DFT results

compound  symmetry  system  method  remark  result  observed
fergusonite LuNbO4  C2/c  Sr substituting for Lu, 1 in 4  LDA  doubtful: the moment doesn't fit the electron count, so bands are partly filled on this k-mesh  theoretical widest gap near the Fermi level 3.802 eV; theoretical gap between filled and empty levels 0.000 eV  -
InSiTe3  P-31m  -  M06-SX  -  theoretical widest gap near the Fermi level 1.109 eV; theoretical gap between filled and empty levels 1.109 eV  -
CsLiMgS2  C2/m  substitutional tellurium on the sulfur site (5-fold site), on 1 of 12 sublattice sites  HSE06  -  theoretical widest gap near the Fermi level 3.556 eV; theoretical gap between filled and empty levels 3.556 eV  -
SiSb4Te7  P-3m1  substitutional bismuth on the tellurium site (site 4 of 4), on 1 of 28 sublattice sites  r2SCAN  -  theoretical widest gap near the Fermi level 0.244 eV; theoretical gap between filled and empty levels 0.000 eV  -
In4Ga4Se7Te  Pm  neutral indium-site vacancy (site 3 of 4), 32-site supercell  r2SCAN+D3(BJ)-ATM  -  theoretical widest gap near the Fermi level 1.004 eV; theoretical gap between filled and empty levels 0.000 eV  -
Rb4AuICl2  P2/m  substitutional tellurium on the chlorine site (site 2 of 2), on 1 of 8 sublattice sites  RS-DDH  doubtful  theoretical widest gap near the Fermi level 2.713 eV  -
Ba2VPO7  Cm  -  GW (G0W0@r2SCAN)  -  theoretical widest gap near the Fermi level 6.620 eV; theoretical gap between filled and empty levels 6.620 eV  -
NaAuPbSe2  P-1  -  LDA  -  theoretical widest gap near the Fermi level 0.671 eV; theoretical gap between filled and empty levels 0.671 eV  -
CsNaTiO3  Cmcm  substitutional hydrogen on the oxygen site (6-fold site), on 1 of 18 sublattice sites  LDA  -  theoretical widest gap near the Fermi level 3.515 eV; theoretical gap between filled and empty levels 0.019 eV  -
Ba2SrCaSe4  P2/m  substitutional arsenic on the selenium site (next to 3 Ba, 2 Ca and 1 Sr), on 1 of 24 sublattice sites  HSE06  -  theoretical widest gap near the Fermi level 1.170 eV; theoretical gap between filled and empty levels 1.111 eV; net spin moment of the cell 1 μB  -
Al5P2Sb3  Imm2  -  HSE06  -  theoretical widest gap near the Fermi level 1.034 eV; theoretical gap between filled and empty levels 1.034 eV  -
Ca3Mg2Cu2P4  P-3m1  neutral phosphorus-site vacancy (7-fold site), 33-site supercell  GAM  -  theoretical widest gap near the Fermi level 0.210 eV; theoretical gap between filled and empty levels 0.000 eV  -
BiNbO4  P-1  substitutional beryllium on the bismuth site (6-fold site), on 1 of 4 sublattice sites  TM  doubtful  theoretical widest gap near the Fermi level 2.068 eV  BiNbO4 (P-1): optical gap = 3.36 eV (at an unstated temperature, by diffuse reflectance, on a polycrystal)
TeSe2  C2  Ga substituting for Te, 1 in 8  HSE06+D3(BJ)  -  theoretical widest gap near the Fermi level 0.654 eV; theoretical gap between filled and empty levels 0.000 eV  -
Sc5GaN6  Pmmm  -  r2SCAN-L  -  theoretical widest gap near the Fermi level 0.556 eV; theoretical gap between filled and empty levels 0.556 eV  -
In4Se3S  R3m  Pb substituting for In (site 1 of 4), 1 in 16  HSE06+D3(BJ)  -  theoretical widest gap near the Fermi level 0.355 eV; theoretical gap between filled and empty levels 0.000 eV  -
Ca2MgSbBi  Cmc2_1  -  HSE06  -  theoretical widest gap near the Fermi level 0.837 eV; theoretical gap between filled and empty levels 0.837 eV  -
PdTe2O5  C2/c  -  r2SCAN  -  theoretical widest gap near the Fermi level 1.089 eV; theoretical gap between filled and empty levels 1.089 eV  -
Mg3CdSn2O8  C2/m  neutral tin-site vacancy, 28-site supercell  AM05  -  theoretical widest gap near the Fermi level 1.704 eV; theoretical gap between filled and empty levels 0.000 eV  -
AgGaTe2  I-42d  -  HSE03  -  theoretical widest gap near the Fermi level 1.007 eV; theoretical gap between filled and empty levels 1.007 eV  band gap = 1.32 eV (chalcopyrite, 300 K)
SnPtS2Te2  Pm  substitutional selenium on the tellurium site (next to 1 Pt and 2 Sn), dopant: Se, 25%  HSE06+D3  -  theoretical widest gap near the Fermi level 0.915 eV; theoretical gap between filled and empty levels 0.915 eV  -
CuGaBr4  I-4  neutral antisite gallium on the copper sublattice, 30-site supercell  DD-r2SCANH  -  theoretical widest gap near the Fermi level 4.771 eV; theoretical gap between filled and empty levels 4.771 eV  -
SnSSe  R3m  -  DSH  -  theoretical widest gap near the Fermi level 1.663 eV; theoretical gap between filled and empty levels 1.663 eV  SnSSe (alloy, P-3m1): band gap = 1.59 eV (nanostructure, diffuse reflectance)
SrCaMnSe3  Cmcm  neutral selenium-site vacancy (6-fold site), 36-site supercell  PBE0  not the ground state  theoretical widest gap near the Fermi level 2.345 eV; theoretical gap between filled and empty levels 2.345 eV; net spin moment of the cell 30 μB; largest spin moment on one atom 4.510 μB  -